Calculated properties

GGA-PBEsol run on rhombohedral IrCoSi₄ (R3̄m) finished: average volume per atom = 14 Å³/atom
r2SCAN+rVV10+SOC run on trigonal Hf₃Mo₃C₂N₄ (P3̄m1), pressurized to 20 GPa finished: mean density of states in a window of roughly ±0.4 eV centred on E_F = 0.392 states/eV per atom
GFN1-xTB (tight binding) run on trigonal In₃Ga₂AlN₆ (P3m1), under uniaxial strain of -1.5% in the [112̄0] direction finished: strain energy per atom = 1.040 meV atom⁻¹, axial stress under uniaxial loading (tensile positive) = -1.516 GPa
PET-MAD-S 1.6 (machine-learned potential) run on trigonal Ti₂W₃CN₄ (P3m1), (0001) biaxial strain, ε = -0.5% finished: strain energy per atom = 0.943 meV atom⁻¹, ⟨σ_∥⟩ (tension positive) = -3.012 GPa
r2SCAN+rVV10 run on monoclinic ordered Sc₀.₅Ga₀.₂₅Al₀.₂₅N (Cm), (001) biaxial strain, ε = -4.5% finished: computed minimum vertical band gap = 2.088 eV
LDA run on cubic manganese aluminum (MnAl) (Pm3̄m) (remark: not the ground state; doubtful: it includes the strain energy of another functional's geometry) finished: formation energy = 0.0 eV/atom [observed: MnAl (phase not stated): formation enthalpy = -43.4 kJ/mol]
AM05 run on trigonal ordered Ti₁.₅Hf₁.₅C₂Si (P3m1) finished: average volume per atom = 13 Å³/atom
WC run on monoclinic Nb₃WO₈ (P2/m) (remark: doubtful: it includes the strain energy of another functional's geometry) finished: formation energy = -2.4 eV/atom
GGA-PBE run on Li2NiSn2 (I41/amd) finished: formation energy = -0.3 eV/atom
revTPSS run on trigonal GeSi₅C₅Sn (P3m1), ε_biax = +1% in the (0001) plane, all other strains zero finished: mean density of states in a window of roughly ±0.4 eV centred on E_F = 0.114 states/eV per atom
r2SCAN+rVV10 run on trigonal Zr₂TiC₃ (P3̄m1) finished: mean density of states in a window of roughly ±0.2 eV centred on E_F = 0.133 states/eV per atom
GGA-PBE run on tetragonal BaLaGaO₄ (I4mm), under uniaxial strain of -1.5% in the [001] direction finished: strain energy per atom = 1.264 meV atom⁻¹, axial stress under uniaxial loading (tensile positive) = -1.852 GPa
PBE+D3(BJ) run on monoclinic In₂SbAsSeTe₅ (Pm), (001) biaxial strain, ε = +2% finished: longest Te–neighbour distance in the first coordination sphere = 3.112 Å, strain component in the direction normal to (001) = -2.707 %
GFN1-xTB (tight binding) run on In2Ga3AlN6 (Cm) finished: elastic-constant Debye temperature T_D = 381.9 K
GGA-PBEsol run on tetragonal BaCdBiF (P4/nmm) (remark: doubtful: it includes the strain energy of another functional's geometry) finished: formation energy = -1.7 eV/atom
GGA-PBE run on zinc-blende ZnSe finished: average volume per atom = 24 Å³/atom [observed: volume = 22.76 Å³/atom (diffraction)]